Computed values

Calculations on the (10$\bar{1}$0) face of ZrTaC$_{2}$ (R$\bar{3}$m, no. 166) (4.6 Å thick) with PET-OMat-S (machine-learned potential) yield a surface energy of 3.4 J/m^2. With DFT-HSE06, we obtain for a substitutional Sb impurity at the Te site (Sb$_\text{Te}$) in a sheet of InTe (indium monotelluride) (substitution level 1/18) a VBM depth below vacuum of 5.6 eV. Calculations on the (110) face of CsCl-type ruthenium aluminide (10.5 Å thick) with DFT-PBE yield a vacuum work function of 4.9 eV. With DFT (LDA), we obtain for the (11$\bar{2}$0) face of hexagonal close-packed zinc (9.2 Å thick) (remark: doubtful) an electronic DOS in a window of about ±0.4 eV centered on the Fermi energy of 0.381 states/eV per atom. Calculations on Mg$_{2}$CdZnO$_{4}$ (Cm, no. 8) with DFT-PBE yield a K$_{0}$ of 110 GPa. With WC, we obtain for Si$_{5}$C$_{3}$ (Pm, no. 6) an electronic DOS in a window of about ±0.4 eV centered on the Fermi energy of 0.135 states/eV per atom. As measured, BaNiS2 (P4/nmm) has a = 4.44, c = 8.897 Å (tetragonal layered, edge-sharing NiS5 pyramids, single crystal, single-crystal x-ray diffraction). With DFT-PBE, we obtain for BaNiS$_{2}$ (P4/nmm, no. 129) a unit cell dimension a of 4.413 Å and a lattice parameter c of 8.961 Å. Calculations on a substitutional In impurity at the Ge site (In$_\text{Ge}$) in β-germanium(IV) nitride (P6$_{3}$/m, no. 176) (substitution level 1/12) with DFT-PBE (remark: doubtful) yield a substitutional energy of 2.6 eV. Calculations on HfSn$_{2}$SSe$_{5}$ (Cm, no. 8) with PET-OMat-S+D3(BJ) (machine-learned potential) yield a V/N of 25 Å^3/atom. Calculations on a substitutional C impurity at the N site (C$_\text{N}$) (site 1 of 2) in beta-silicon nitride (P6$_{3}$/m, no. 176) (substitution level 1/16) with optB86b-vdW yield a calculated E$_{LUMO}$ − E$_{HOMO}$ of 0.270 eV. With DFT-r2SCAN, we obtain for S substituting for Br in Cs2ClBr (R-3m) (1 in 7) a net spin magnetic moment per cell of 1 μB and a maximum local spin moment of 0.868 μB. With DFT-r2SCAN, we obtain for the (001) face of Al$_{4}$GeO$_{8}$ (C2/m, no. 12) (7.6 Å thick) a VBM depth below vacuum of 6.9 eV. With DFT (LDA), we obtain for Mg substituting for Ga (site 2 of 2) in InGaAlAs3 (Cm) (1 in 6) a unit cell dimension a of 15.14 Å, a b of 4.045 Å, a lattice parameter c of 9.757 Å, an average nearest-neighbor distance at the 4-coordinate dopant site of 2.535 Å and a relative change in mean atomic volume of 0.791 %. Calculations on HfSiC$_{2}$ (R3m, no. 160) with DFT-PBE yield a calculated bandgap energy of 1.3 eV. With vdW-DF-cx, we obtain for the (100) face of Pb$_{2}$SnSe$_{2}$Te (Imm2, no. 44) (8.7 Å thick) a calculated bandgap energy of 0.5 eV. Calculations on the (001) face of monoclinic cupric fluoride (11.7 Å thick) with PET-MAD-S 1.6 (machine-learned potential) yield a surface energy of 0.8 J/m^2. With DFT-PBE, we obtain for CdMn$_{3}$Te$_{4}$ (P$\bar{3}$m1, no. 164) (remark: not the ground state) a single-crystal elastic constant C13 of 39.15 GPa, a single-crystal elastic constant C33 of 61.48 GPa, a single-crystal elastic constant C44 of 12.17 GPa and a maximum local spin moment of 4.062 μB. Calculations on the (001) face of ZrTiO$_{4}$ (zirconium titanate) (P2/c, no. 13) (7.7 Å thick) with DFT-PBE yield a conduction band minimum below the vacuum level of 3.7 eV. In the lab, ZrO2 (amorphous) shows a mean surface energy of 0.5 J/m² (surface in air, drop solution calorimetry). With DFT-PBE, we obtain for the (100) face of polar orthorhombic zirconium dioxide (10.6 Å thick) a surface energy of 1.1 J/m^2. With MACE-MPA-0 (machine-learned potential), we obtain for the (001) surface of NiAl2 (Immm) (8.0 Å film) a surface energy of 1.3 J/m^2. With PBEsol+D3(BJ), we obtain for InAlPSb (Pm, no. 6) (remark: doubtful: it includes the strain energy of another functional's geometry) a ΔH$_{f}$ of -0.1 eV atom⁻¹. With PBE+D3(BJ), we obtain for Bi4Sb4Te11Se (Pm) an average distance between Te and its 3 nearest neighbours of 3.092 Å and an average distance between Se and its 3 nearest neighbours of 2.845 Å. With PW91, we obtain for a sheet of InGa5S6 (remark: doubtful) a conduction band minimum below the vacuum level of 3.9 eV. Calculations on a substitutional Ga impurity at the Ge site (Ga$_\text{Ge}$) (site 3 of 3) in Ge$_{3}$Si$_{5}$ (R3m, no. 160) (substitution level 1/12) with DFT-PBE yield a unit cell dimension a of 3.943 Å, a lattice parameter c of 38.73 Å, an average nearest-neighbor distance at the 4-coordinate dopant site of 2.433 Å and a relative change in mean atomic volume of 0.194 %. Calculations on a neutral C vacancy (V$_\text{C}$) (site 1 of 3) in Si$_{3}$C$_{2}$Ge (Pmm2, no. 25) (calculated in a cell of 24 atoms) with DFT-PBE yield an electronic DOS in a window of about ±0.4 eV centered on the Fermi energy of 0.178 states/eV per atom. With EAM (force field), we obtain for Ag$_{2}$Al$_{5}$ (R$\bar{3}$m, no. 166) a K$_{0}$ of 87 GPa. With revPBE+D3(BJ), we obtain for Cu$_{2}$GaAlO$_{4}$ (P$\bar{3}$m1, no. 164) (remark: doubtful: it includes the strain energy of another functional's geometry) a ΔH$_{f}$ of -1.6 eV atom⁻¹. With PBE+D3(BJ), we obtain for a freestanding sheet of BiSbSeTe$_{2}$ (R3m, no. 160) (3-layer slab) a cleaving energy of 0.5 J/m^2. With PET-OMat-S (machine-learned potential), we obtain for TaZrTi$_{2}$Si$_{4}$ (Pm, no. 6) a V/N of 16 Å^3/atom. Calculations on SnSi$_{2}$CGe$_{2}$ (P3m1, no. 156) with HSEsol yield a calculated bandgap energy of 0.0 eV. Calculations on a neutral Hf-on-Zr antisite in BaSrHfZrO6 (P4/mmm) (40-atom cell, from the pure elements) with PET-OMat-S (machine-learned potential) yield an energy of formation of -0.5 eV. Calculations on the (0001) surface of InGaO3 (R-3) (9.5 Å film) with PBE0@PBE yield a VBM depth below vacuum of 8.0 eV.